First-principles data

As measured, the (10-11) surface of Re (P63/mmc) has a work function of 5.25 eV ((10-11) face, clean, annealed below 800 K, first of two surface structures; flat facet may raise measured value, probe-hole field emission). When the (10-11) surface of hcp Re [P63/mmc] (10.5 Å film) is calculated with r²SCAN, the work function φ is 5.02 eV. When the (11-20) surface of CuPt-ordered InGaP2 [R3m] (4.0 Å film) is calculated with PBE0@PBE, the EA is 3.01 eV. When the (110) surface plane of cubic SrMg [Pm3̄m, cubic] (film thickness 14.8 Å) is calculated with LDA, the calculated bandgap energy is 0.00 eV. When a freestanding sheet of monoclinic HfSnSe₄ [P2/m, monoclinic] (thickness of 2 layers) is calculated with PBE, the work function φ is 5.96 eV. We ran rev-vdW-DF2 on the (010) surface plane of orthorhombic TlTaS₃ [Pnma, orthorhombic] (film thickness 3.5 Å) (remark: doubtful: it includes the strain energy of another functional's geometry) and found that its surface formation energy is 0.36 J m-2. We ran PBE on the (110) surface plane of tetragonal Fe₃Co₂Ni [P4/mmm, tetragonal] (film thickness 8.1 Å) and found that its work function φ is 4.75 eV. When the (001) surface plane of orthorhombic ZrSi₂ [Cmcm, orthorhombic] (film thickness 5.5 Å) is calculated with r²SCAN (remark: doubtful: it includes the strain energy of another functional's geometry), the surface formation energy is 1.69 J m-2. When a freestanding sheet of trigonal HfPt₃Se₄Te₄ [P3m1, trigonal] (1L) is calculated with LDA (remark: doubtful), the EA is 5.23 eV. We ran r2SCAN+rVV10 on a film, in (100) orientation, of Pt₂GeSi (approximately 10 Å in thickness, {110}-oriented with respect to the parent tetragonal axes) (remark: doubtful) and found that its work function φ is 4.93 eV. We ran PBEsol on a freestanding sheet of BiCl₃ and found that its VBM depth below vacuum is 7.68 eV. We ran r2SCAN+D3(BJ) on monoclinic Ga₃Te₂Se [Cm, monoclinic] (remark: doubtful: it includes the strain energy of another functional's geometry) and found that its E_f is -0.48 eV/atom. We ran PBEsol on a neutral Zn monovacancy in tetragonal Ag₂ZnO₄ [I4₁/amd, tetragonal] (28 atoms/cell) and found that its average outward movement of the atoms coordinating the defect site is 0.195 Å and its maximum atomic displacement in the host lattice is 0.210 Å. We ran PBEsol on cubic Y₄ZnP₄O [P4̄3m, cubic] and found that its unit-cell parameter a is 5.844 Å. When tetragonal Na₂AgCuI₄ [P4̄2m, tetragonal] is calculated with PET-MAD-S 1.6 (machine-learned potential), the modulus of rigidity (Hill average) is 2.40 GPa, the E_VRH is 6.94 GPa and the maximum phonon frequency at Γ (simulation cell) is 174.8 cm^-1. We ran SevenNet-l3i5 (machine-learned potential) on cubic FePb₂TaO₆ [Fm3̄m, cubic] and found that its atomic volume is 13.2 Å3/atom. When a sheet of Ga6TeSe3S2 [Cm] (2 layers) is calculated with HSE06@PBE (remark: doubtful), the VBM depth below vacuum is 6.17 eV. When GaSb (P63mc) is measured, the band gap is 0.84 eV (nanostructure, monochromated valence EELS onset). When 2H-GaSb is calculated with GLLB-SC, the calculated bandgap energy is 0.33 eV. When a freestanding sheet of trigonal MoSeTe [P3̄m1, trigonal] (1L) is calculated with LDA, the calculated bandgap energy is 1.30 eV. We ran MACE-MPA-0 (machine-learned potential) on the (112̄0) surface plane of rhombohedral Mg₂SSe [R3m, rhombohedral] (film thickness 6.2 Å) and found that its surface formation energy is 0.51 J m-2. We ran r²SCAN on monoclinic Zn₂Ge₂As₃P [C2, monoclinic] and found that its atomic volume is 21.8 Å3/atom. We ran PET-OMat-S (machine-learned potential) on Ge replacing Ti in orthorhombic HfTiN₂ [Pmmn, orthorhombic] (on 1 of 8 sublattice sites) and found that its substitutional energy is 5.35 eV. When Hg replacing In (site 1 of 3) in triclinic In₃Ga₂AlSb₆ [P1, triclinic] (on 1 of 6 sublattice sites) is calculated with PBEsol, the calculated electronic gap between occupied and empty levels is 0.000 eV. In experiments on NaInS2 (R-3m), a = 3.803, c = 19.89 Å (powder, X-ray diffraction). When rhombohedral NaInS₂ [R3̄m, rhombohedral] is calculated with PBEsol, the unit-cell parameter a is 3.800 Å and the unit-cell edge length c is 19.89 Å. When the (010) surface plane of orthorhombic SiO₂ [Pna2₁, orthorhombic] (film thickness 10.7 Å) is calculated with PBE, the avg. NN distance r_NN is 1.601 Å, the slab thickness between the outermost nuclei is 9.730 Å and the minimum distance between any two atoms is 1.524 Å. When a neutral Rb monovacancy (8-fold site) in tetragonal Rb₃TaO₈ [I4̄2m, tetragonal] (24 atoms/cell) is calculated with PBEsol, the calculated largest gap near E_F is 3.161 eV and the calculated electronic gap between occupied and empty levels is 0.000 eV. We ran PBEsol on the (112̄0) surface plane of ilmenite NaSbO₃ [R3̄, rhombohedral] (film thickness 8.0 Å) and found that its VBM depth below vacuum is 6.89 eV. We ran r²SCAN on a neutral H monovacancy (site 3 of 4) in monoclinic CaMgH₄ [P2₁/m, monoclinic] (24 atoms/cell) (remark: doubtful) and found that its calculated largest gap near E_F is 0.848 eV. When a neutral Nb-on-Si antisite defect (site 2 of 2) in tetragonal ScSi₂NbO₈ [I4̄m2, tetragonal] (relative to the pure elements, supercell of 36 atoms) is calculated with PBEsol, the formation energy E_f is 3.27 eV. When Mn substituting for Pt in Ir2PtCu2Al3 [Cmm2] (1 in 4) is calculated with PBE, the substitutional energy is 0.43 eV. We ran PBE+D3(BJ) on Se replacing S (site 2 of 3) in trigonal LiTi₃S₆ [P3̄m1, trigonal] (on 1 of 18 sublattice sites) (remark: doubtful) and found that its density of states within about 0.4 eV of the Fermi energy is 0.359 states/eV per atom. We ran r2SCAN0 on a film, in (110) orientation, of YSc₂N₃ (approximately 9 Å thick, {100} in cubic notation) and found that its calculated bandgap energy is 1.96 eV. In experiments on ZnS (F-43m), the volume is 20.51 Å³/atom (diffraction). When zinc-blende ZnS [F-43m] is calculated with r²SCAN, the atomic volume is 19.6 Å3/atom.